1. GaN, Sn–Li complex (Sn$_{\mathrm{Ga}}$–Li$_{\mathrm{Ga}}$), charge 0, C1 symmetry, atom: the defect's Li, with 4 N as neighbours: r²SCAN on-site IFC along the stiffest principal axis (rest of the lattice fixed) 6.33 eV/Å², self-force constant along the middle principal axis with the rest of the lattice frozen 5.86 eV/Å², on-site IFC (softest axis, other atoms fixed) 3.40 eV/Å²
2. outward diffusion of O at the Ru/Si-terminated CsCl-type RuSi(110) surface, 1.4 O atoms/nm², from its most stable site 2.15 to 4.3 Å deep to that up to 2.15 Å deep: BEEF-vdW + harmonic transition-state theory on rescaled rev-vdW-DF2 geometries and vibrations (remark: not checked against measurements) log10 k (k in s⁻¹) at 200 °C 9.2, log10 k (k in s⁻¹) at 300 °C 9.9, log10 k (k in s⁻¹) at 400 °C 10.3
3. the gas-phase dissociative electron attachment e⁻ + InMe(SMe) → InMe + SMe⁻: CCSD(T)//ωB97X-D3(BJ) (remark: not checked against measurements) thermochemical onset at 0 K -0.29 eV
4. gas-phase reaction MoF5(NMe2) → MoF5 + NMe2: ωB97M(2)//PBE0-D3(BJ) (remark: not checked against measurements) bond dissociation enthalpy at 298 K 216.0 kJ mol⁻¹
5. methylated amorphous SiO2 (a model of SiOCH), with 2.8 Si-CH3 and 1.4 OH per nm², carrying the product of O-H* + Ru(cymene)(chd) → O-Ru(cymene)(chd·H)*, H2 adsorbed, 1.45 nm² cell: r2SCAN+rVV10 (remark: not checked against measurements; one patch of a glass that a learned potential made; the slab may have a lower form) adsorption energy for molecular (undissociated) adsorption, negative if favourable -0.08 eV
6. 3-hexyne adsorbed on TiN(111), with a full layer of O in the places of the next N, coverage 0.68 per nm², intact: r2SCAN+rVV10 (remark: an idealized termination; a bond of the surface opens) d$_{min}$(C_ads-Ti_surf) 2.35 Å, largest Δr(C–C) upon adsorption 0.020 Å
7. InGaZnO$_{4}$ (amorphous, bare surface), surface O atom (bonded to Ga, and to Si of the adsorbate; 0.2 Å below the adsorbate-free surface's top heavy atom) beside reacted SiH3(NiPr2) (split into C6H16NSi (on Ga and O) and H (on Zn)), coverage 0.86 per nm²: r2SCAN+rVV10 (remark: one small patch, and a learned potential made the glass; other products may be lower) r(O-Ga) 1.81 Å, O–Si(ads) bond length 1.60 Å
8. the reaction Al(CH3)Br* → AlBr* + CH3* on Al/Sc-terminated Al3Sc(111): optB88-vdW//rev-vdW-DF2 (remark: the same calculation in rev-vdW-DF2 missed its lab check) activation barrier relative to the adsorbed reactant 1.18 eV
9. a bilayer of WSSe (Se-W-S from the bottom) on WSSe (S-W-Se from the bottom) in AbA BaB stacking, sites lettered from the bottom, anions in capitals: r2SCAN+rVV10 (remark: not checked against measurements) E$_{v}$(Γ) vs. top-surface vacuum level -5.835 eV, VBM weight on layer 1 from the bottom 50 %, VBM weight on layer 2 from the bottom 50 %, conduction band edge at a fraction 0.55 of the path from Γ to K with respect to the vacuum level above the slab -4.271 eV, contribution of layer 1 from the bottom to the conduction band minimum 50 %, contribution of layer 2 from the bottom to the conduction band minimum 50 %
10. bare Mo(110) slab, reaction Ru(EtCp)2 → C14H17Ru* + H* (by C-H scission; Ru(EtCp)2 = bis(ethylcyclopentadienyl)ruthenium), 1.12 nm² cell: RPBE//r2SCAN+rVV10 (remark: r2SCAN+rVV10 missed its lab check on barriers; crowded by its periodic images) energy of the transition state with respect to the separated reactants 0.28 eV
11. YWC$_{2}$ (Pnma, No. 62), r2SCAN structure, axes b < a < c: r2SCAN with spin–orbit coupling + Boltzmann transport with a constant mean free path (remark: the same calculation in r2SCAN missed its lab check; the mean Hall coefficient's sign depends on the scattering that is assumed; so anisotropic that a polycrystal's value can lie far from the mean) ordinary Hall effect (OHE) coefficient in a weak a-axis magnetic field at 295 K (negative for electrons) -0.306 ×10⁻¹⁰ m³/C, ordinary low-field Hall coefficient R$_{H}$ for B ∥ b at 295 K (negative for electrons) -12.8 ×10⁻¹⁰ m³/C, ordinary weak-field Hall coefficient at 295 K with the field along the c axis (negative for electron-like carriers) 6.44 ×10⁻¹⁰ m³/C, directional mean of the ordinary Hall coefficient for ω$_{cτ}$ ≪ 1 at 295 K (R$_{H}$ < 0 for electrons) -2.21 ×10⁻¹⁰ m³/C
12. hydrogen interstitial in a-Ga$_{2}$O$_{3}$, charge -1, as a hydroxyl whose O is bonded to Ga at 1.98 Å, Ga at 2.01 Å, with the next O 2.1 Å from H: r²SCAN (remark: a learned potential made the glass; this method's wavenumbers just missed their lab check) harmonic O-H stretching frequency 3645 cm-1, O-H bond length 0.970 Å, Bader net charge on hydrogen 0.58 e
13. initially bare Cu(111), after adsorbing 6.1 Cl per nm², reaction 1/2 Cl2(g) → Cl(surface), 0.66 nm² cell: RPBE//r2SCAN+rVV10 (remark: r2SCAN+rVV10 missed its lab check) avg. reaction energy, zero to current coverage -1.49 eV, average reaction energy from 4.6 per nm² to this coverage -1.50 eV
14. gas-phase dissociative ionization e⁻ + Zn(OSiMe3) → Zn⁺ + OSiMe3 + 2 e⁻: PBE0-D3(BJ)//ωB97X-D3(BJ) (remark: not checked against measurements) thermochemical onset at 0 K 11.23 eV
15. Cu2O(100) with 5.6 bridging OH per nm² (a model of copper's native oxide), WCl5 adsorbed, 1.43 nm² cell: transition-state theory on optB88-vdW//r2SCAN+rVV10 (remark: not checked against measurements; a lower, reacted state exists; an electron probably moves on adsorption; includes a rearrangement of the surface) Arrhenius activation energy of molecular desorption at 250 °C 1.67 eV, log10 of the molecular desorption rate constant in s⁻¹ at 150 °C -2.3, log10 of the molecular desorption rate constant in s⁻¹ at 250 °C 1.5, log10 of the molecular desorption rate constant in s⁻¹ at 350 °C 4.1, log10 of the molecular desorption rate constant in s⁻¹ at 450 °C 5.9
16. hexagonal La$_{2}$O$_{3}$ (P$\bar{3}$m1, No. 164), H interstitial defect, net spin 0 μB at charge +1 and 1 μB at charge 0: r²SCAN (remark: one charge is never the lowest (negative U); such energies were too low in their lab check) vertical optical transition energy for electron ionization at q = 0 1.09 eV
17. reaction NH* + O* → OH* + N* on W(110): optB88-vdW//rev-vdW-DF2 (remark: not checked against measurements) reaction energy E$_{rxn}$, non-interacting separate adsorbates 1.07 eV
18. H$_{3}$PO$_{4}$ attack on a Si(CH$_{3}$)(OH)$_{2}$-NHSiH$_{3}$ cluster representing SiCN with Si–N bond rupture in aqueous medium, 3 further explicit waters, etchant at 1 mol/L, associative path: ωB97M-V/SMD//B3LYP-D4 (remark: this method missed its lab check; ωB97M-V's Si-N barriers are far below those from measured etch rates) ΔE‡_elec(gas) contribution to ΔG‡ (25 °C) -74.4 kJ mol⁻¹, continuum solvation contribution to ΔG‡ at 25 °C 40.1 kJ mol⁻¹, ZPE correction to the activation free energy at 25 °C 16.5 kJ mol⁻¹, finite-temperature enthalpy correction to the Gibbs free energy barrier (without ZPVE) at 25 °C -4.5 kJ mol⁻¹, entropic contribution (−TΔS‡) to the Gibbs free energy of activation at 25 °C 65.9 kJ mol⁻¹
19. hydroxylated α-Al$_{2}$O$_{3}$(0001) (15.3 bridging OH/nm²), surface Al atom (bonded to 6 O; 0.9 Å below the surface's top heavy atom; one of 7 alike): PBEsol ΔSCF on r2SCAN+rVV10 geometries Al 2p3/2 CLS relative to the substrate component -0.04 eV
20. SiGe (F-43m) with Bi on 1.56% of the Si sites (3.7×10²⁰ cm⁻³), ordered alloy, periodic array of neutral dopants, at the undoped r2SCAN lattice, no spin-orbit coupling: TASK on r2SCAN geometries (remark: not checked against measurements) E$_{F}$ − E$_{C}$ (undoped host with the same number of electrons in jellium) 0.148 eV
21. interstitial H in amorphous Ga-Zn-O with an Ga/Zn atomic ratio of 2/1, 168-atom sample no. 2, Fermi level at the conduction band minimum, against ½H2: HSE06 (remark: a learned potential made the glass; the activation energy is too high, to judge by measurements) E$_{f}$ + E$_{m}$ (lowest formation energy, long-range migration barrier), q = +1 0.67 eV
22. gas-phase reaction InMe(OMe)2 → In(OMe)2 + Me: a collision-limit estimate on PBE0-D3(BJ) (remark: not checked against measurements) upper-bound log10 k(p→∞) at 200 °C, with k in s⁻¹ -9.7, upper-bound log10 k(p→∞) at 300 °C, with k in s⁻¹ -5.0, upper-bound log10 k(p→∞) at 400 °C, with k in s⁻¹ -1.7
23. an intermediate of the gas-phase ligand exchange Ga(CH3)3 + AlH3 → GaH(CH3)2 + AlH2(CH3), singlet, with both the old and the new bonds: PW6B95-D3(BJ)//ωB97X-D3(BJ) (remark: not checked against measurements) enthalpy change from the free reactants at 298 K -103.8 kJ mol⁻¹
24. single gas-phase pair of neutral Si and Zr atoms, lowest electronic state found, positive if the Zr end is positive: scalar-relativistic r2SCAN net electric dipole at a pair distance of 0.5 Å 3.82 D, net electric dipole at a pair distance of 0.6 Å 5.21 D, net electric dipole at a pair distance of 0.7 Å 5.09 D, net electric dipole at a pair distance of 0.8 Å 3.98 D, net electric dipole at a pair distance of 0.9 Å 3.12 D, net electric dipole at a pair distance of 1 Å 2.76 D
25. amorphous In-Ga-O with In:Ga = 1:1, O atom (neighbours In at 2.16 Å (which has 6 O), In at 2.16 Å (6 O), In at 2.22 Å (5 O), In at 2.32 Å (4 O); 3.7 Å from the defect) at an O vacancy (charge 0; the missing O was bonded to 4 In; nearest metals In at 1.7 Å, In at 2.1 Å, In at 2.5 Å, In at 2.6 Å and Ga at 3.8 Å), 1 eV broadening, energy scale calibrated to ZnO's measured peak: r2SCAN with half a core hole (remark: not checked against measurements; a learned potential made the glass; includes a lasting rearrangement of the glass) maximum cross-section σ$_{max}$ of the 1st of 3 O K-edge absorption peaks 1.13 Mb, oxygen K-edge photoabsorption cross section at peak 2 of 3 1.03 Mb, O K-edge XANES peak cross-section (peak 3 of 3) 0.61 Mb
26. amorphous SiOₓ with x = 1.75 (modelled as Si40O70), reaction Si-O + NH3 → Si-NH2 + H-O of one molecule with one Si-O bond, at one 1.63 Å bond picked for a low transition state, with the attacked Si bonded to 4 O, and the leaving O to 2 Si at an angle of 137° to the bond: r2SCAN+rVV10 (remark: this method missed its lab check on reaction energies; the glass is a bond-switching model) reaction energy ΔE referenced to the isolated molecule and the bare glass, negative if favorable 0.01 eV
27. transition state of the gas-phase protolysis CoCp(CO)2 + HI → CoI(CO)2 + CpH, triplet path: ωB97X-D3(BJ) breaking cobalt–carbon bond distance 2.25 Å, breaking-bond Co-C MBO 1.04, breaking hydrogen–iodine bond distance 1.71 Å, breaking-bond H-I MBO 0.73, distance between the Co and I atoms of the bond being made 2.75 Å, Mayer bond order between the bond-forming Co and I atoms 0.40
28. CoSi$_{2}$(111) without adsorbates, its outer trilayer consisting of one Co plane between two Si planes, C atom (bonded to O and Co; C-O 1.14 Å, C-Co 1.80 Å; one of 2 alike) of intact adsorbed Co(CO)3(NO), coverage 0.91 per nm²: r2SCAN+rVV10 (remark: at best metastable, as a reacted form is lower) height z (z = 0 at the top heavy atom of the adsorbate-free surface) 2.8 Å
29. Si-doped GaN (P63mc, 2.08% of Ga sites substituted, 9.2×10²⁰ cm⁻³), periodic array of neutral dopants, at the undoped r2SCAN lattice, no spin-orbit coupling: r²SCAN (remark: the same calculation in HSE06 missed its lab check) increase in the optical gap ΔE$_{g}$,opt (undoped host, rigid bands, equal electron density) 1.330 eV, rigid-band conductivity effective mass of the pure host at the same free-electron density 0.420 m₀, unscreened plasma energy of the undoped host in the rigid-band approximation at the same electron concentration 1.73 eV
30. reaction Rh(C2H4)2(Cp)* → Rh(C2H4)(Cp)* + C2H4* on Rh(111) precovered with 5.7 NH per nm², 1.57 nm² cell: RPBE//rev-vdW-DF2 transition-state energy referenced to the vapour-phase reactant 1.71 eV
31. WOF$_{4}$ (I4, No. 79): rev-vdW-DF2 (remark: has imaginary modes) mean atomic volume 14.4 Å³ per atom; vs expt.: WOF4 (C2/m): volume = 14.86 Å³/atom (diffraction)
32. formation of [MoO$_{2}$F$_{4}$]²⁻ from [MoO$_{2}$F$_{3}$(OH)]²⁻ and HF in aqueous solution with release of H$_{2}$O: ωB97M-V/C-PCM//B3LYP-D4 with no outer waters (remark: not checked against measurements, and ωB97M-V/SMD's mean absolute error on binding constants is 8.1 log units) logarithmic equilibrium constant log K at 25 °C 8.5